Computed values

When kyanite (Al2SiO5) (P-1, triclinic) is calculated with DFT (r2SCAN), the magnetization M is 0.00 μ_B/atom.

We ran DFT (r2SCAN) on Sc6Se5 (R3m) (remark: the magnetic order is undecided) and found that its largest local moment is 0.15 μB, its magnetisation μ0M is 0.02 T, its magnitude of the spin polarisation of the Fermi-level density of states is 2 % and its min(E_non-FM) − EFM is 0.0 meV per magnetic atom.

We ran DFT (r2SCAN) on Zr4C3N (R-3m) and found that its volume per atom is 12.8 Å³ per atom.

When Fe5Pd7 (C2/m, monoclinic) is calculated with DFT (r2SCAN), the B0 is 176 GPa.

We ran r²SCAN+rVV10 on MgSn2Bi2 (Cmc21, orthorhombic) and found that its volume per atom is 29.4 Å³ per atom.

When Rh2Sn3S3 (R-3) is calculated with r²SCAN+rVV10, the elastic shear modulus is 60 GPa and the modulus of elasticity in tension is 152 GPa.

When Zr4SiC2 (Cmcm, orthorhombic) is calculated with DFT (r2SCAN), the elastic shear modulus is 103 GPa and the modulus of elasticity in tension is 256 GPa.

When VMoB2 (Amm2, orthorhombic) is calculated with DFT (r2SCAN), the ΔHf is -0.74 eV per atom.

When a (110)-oriented KSb2Se4 surface (P-1, triclinic) is calculated with r²SCAN+rVV10, the specific surface energy is 0.31 J m⁻².

When ZnTi5N6 (C2/m) is calculated with DFT (r2SCAN), the lowest principal resistivity ρ_min at 300 K (phonon scattering only) is 26.53 μΩ-cm.

When CaZn2N2 (P-3m1, trigonal) is calculated with DFT (r2SCAN), the lattice thermal conductivity along the most conductive direction at 300 K (BTE, r2SCAN) is 10.35 W/m·K.

We ran r²SCAN0 on DyAlO3 (Pnma) and found that its ΔHf is -3.73 eV per atom. In experiments on DyAlO3 (Pnma), the formation enthalpy is -1794.6 kJ/mol (perovskite, 298 K).

We ran r²SCAN+U on a (100)-oriented Ca2TaMoO6 surface (P21/c, monoclinic) and found that its specific surface energy is 1.56 J m⁻².

We ran hybrid DFT (HSE06) on Na4CdP2 (R-3m, rhombohedral) and found that its volume per atom is 26.6 Å³ per atom.

We ran HSEsol on RbNb2PSe10 (Pc, monoclinic) and found that its ΔHf is -0.72 eV per atom.

We ran DFT (r2SCAN) on Ba4TiSn3O12 (P4/mmm) and found that its elastic shear modulus is 106 GPa and its modulus of elasticity in tension is 261 GPa.

We ran r²SCAN+rVV10 on a (100)-oriented Ca5Au4 surface (P21/c, monoclinic) and found that its specific surface energy is 0.79 J m⁻².

We ran r²SCAN, with independent particles on Ba2NiOsO6 (P-3m1, trigonal) and found that its extinction coefficient κ of the film at a wavelength of 193 nm is 0.82, its film refractive index at 193 nm is 2.20 and its layer thickness d (OD = 3, λ = 193 nm) is 127 nm.

We ran DFT (r2SCAN) on a (111)-oriented AgGe3Te4 surface (Pm, monoclinic) and found that its specific surface energy is 0.28 J m⁻².

We ran hybrid DFT (HSE06) on spinel Sn3N4 (Fd-3m, cubic) and found that its theoretical direct gap Eg^dir is 1.71 eV. When it is measured, the band gap is 1.6 eV (powder, soft X-ray absorption and emission spectroscopy).

We ran r²SCAN+D4 with independent particles and HSE06's gap on Sb3AsTe6 (Cm, monoclinic) and found that its spread of the absorption onset energy E_onset between polarisations is 0.05 eV, its photovoltaic efficiency limit for an absorber thickness of 500 nm is 17.3 %, its high-frequency dielectric constant ε∞ in the independent-particle approximation is 38.45 and its α(589 nm) is 111.26 per μm.

We ran r²SCAN+U on GdV2O4 (Fddd, orthorhombic) and found that its volume per atom is 11.5 Å³ per atom.

We ran r²SCAN+rVV10 on SnTa2Se4 (Imm2) and found that its signed spin polarisation of the current (majority +, minority −) is 0.00 %, its √⟨v_F²⟩ is 3.25 10⁵ m/s, its ωp,min over all directions is 1.11 eV, its resistivity–mean free path product is 40.2 10⁻¹⁶ Ω m², its minimum ρλ over the transport axes is 22.3 10⁻¹⁶ Ω m² and its ρλ along the worst axis is 111.2 10⁻¹⁶ Ω m².

When CrOF (Pmn21, orthorhombic) is calculated with Boltzmann equation in r²SCAN+U, the coherence fraction κC/κL at 300 K (r2SCAN+U, BTE) is 2.00 % and the average phonon linewidth-to-frequency ratio at 300 K from the Boltzmann transport equation with r2SCAN+U is 0.80 %.

When a (101)-oriented BaAu3Cd2 surface (Pnma, orthorhombic) is calculated with DFT (r2SCAN), the specific surface energy is 0.62 J m⁻².

We ran DFT (r2SCAN) on a (102)-oriented LaCuOTe surface (P4/nmm, tetragonal) and found that its specific surface energy is 0.48 J m⁻².

We ran DFT (r2SCAN) on MgZnPtO4 (Imma) and found that its κ_lat along the a axis at 300 K from the phonon Boltzmann equation in r2SCAN is 26.78 W/m·K, its b-axis κl at T = 300 K obtained by solving the BTE with the r²SCAN functional is 49.03 W/m·K, its c-axis κ_lat at 300 K from first-principles Boltzmann transport (r²SCAN) is 28.88 W/m·K, its phonon mean free path at which the normalized cumulative κL reaches 0.5 (BTE with r2SCAN, T = 300 K) is 195.9 nm, its average LTC at 300 K excluding isotope scattering, from r2SCAN Boltzmann transport calculations is 35.70 W/m·K and its four-phonon (4ph) share of scattering among the phonons responsible for heat transport at 300 K from the Peierls–Boltzmann equation in r2SCAN is 6.0 %.

When C49 HfGe2 is calculated with Eliashberg theory (on r²SCAN's linear response, with PBEsol's spin-orbit correction), the r2SCAN electronic specific heat coefficient γ, including any spin-orbit correction is 2.35 mJ/(mol K²), the Tc (anisotropic Eliashberg, r2SCAN, any SOC correction included) is 0.0 K, the electron-phonon mass enhancement parameter λ is 0.32, the superconducting Tc within the isotropic approximation to Eliashberg theory is 0.0 K, the electron–phonon coupling constant times mean square phonon energy (r2SCAN, including any spin–orbit correction) is 112 meV² and the Allen-Dynes logarithmic average frequency ωln (r2SCAN, any SOC correction included) is 16.2 meV. In the lab, it shows a superconducting temperature of 2.2 K.

We ran DFT (r2SCAN) on MgZn2O3 (Cmc21, orthorhombic) and found that its density is 4.75 g cm⁻³, its E_compound − E_competing phases is 34 meV/atom and its cohesive energy of the solid is 4.23 eV per atom.

We ran DFT (r2SCAN) on La3NiGa (C2/m, monoclinic) and found that its lowest principal resistivity ρ_min at 300 K (phonon scattering only) is 210.22 μΩ-cm.

We ran DFT (r2SCAN) on Zr2As3Se (P4mm) and found that its density is 6.90 g cm⁻³, its E_compound − E_competing phases is 37 meV/atom, its cohesive energy of the solid is 4.83 eV per atom and its density of states at the Fermi level is 0.20 per eV per atom.

We ran r²SCAN with the gap of HSE06, with independent particles on Ba2Ti6O13 (C2/m, monoclinic) and found that its extinction coefficient κ of the film at a wavelength of 248 nm is 0.42 and its film refractive index at 248 nm is 2.78.